CsKAg2O4 in C2, -3% biaxial strain in the (001) plane, other dimensions held | PBEsol (remark: without LO-TO splitting) | highest phonon wavenumber at q = 0 (without LO–TO splitting) 595 cm⁻¹
B2 CoGa in Pm$\bar{3}$m | PBEsol (remark: without LO-TO splitting) | highest phonon wavenumber at q = 0 (without LO–TO splitting) 243 cm⁻¹
Ag4CuNCl2 in Immm | PET-OMat-S (machine-learned potential) (remark: without LO-TO splitting) | highest phonon wavenumber at q = 0 (without LO–TO splitting) 743 cm⁻¹
In$_2$Ga$_2$N$_3$Sb in Amm2 | r2SCAN (remark: without LO-TO splitting) | highest phonon wavenumber at q = 0 (without LO–TO splitting) 542 cm⁻¹
AgAlTe$_2$ (silver aluminum ditelluride) in P$\bar{4}$m2 | SG4 (remark: without LO-TO splitting) | highest phonon wavenumber at q = 0 (without LO–TO splitting) 340 cm⁻¹
Ti2RhSi2 in P4/mbm | PET-OMat-S (machine-learned potential) (remark: without LO-TO splitting) | highest phonon wavenumber at q = 0 (without LO–TO splitting) 458 cm⁻¹
Rb2SrO2 in P-3m1 | SevenNet-l3i5 (machine-learned potential) (remark: without LO-TO splitting) | highest phonon wavenumber at q = 0 (without LO–TO splitting) 373 cm⁻¹
A15 trichromium silicide, -3.6% equibiaxial strain in (001) | SOGGA (remark: without LO-TO splitting) | highest phonon wavenumber at q = 0 (without LO–TO splitting) 501 cm⁻¹
FeRuRhGe in F-43m | LDA (remark: without LO-TO splitting) | highest phonon wavenumber at q = 0 (without LO–TO splitting) 225 cm⁻¹
intermetallic ScSn in Cmcm | r2SCAN (remark: without LO-TO splitting) | highest phonon wavenumber at q = 0 (without LO–TO splitting) 228 cm⁻¹
wurtzite GaN in P63mc, +6.75% shear strain between [1-100] and [11-20] | Stillinger-Weber (force field) (remark: without LO-TO splitting) | highest phonon wavenumber at q = 0 (without LO–TO splitting) 867 cm⁻¹; vs experiment: unstrained GaN (P63mc): highest zone-centre phonon = 692 cm⁻¹ (300 K, inelastic x-ray scattering)
strontium lead selenide (SrPbSe$_2$) in P4/mmm | PET-OMat-S (machine-learned potential) (remark: without LO-TO splitting) | highest phonon wavenumber at q = 0 (without LO–TO splitting) 143 cm⁻¹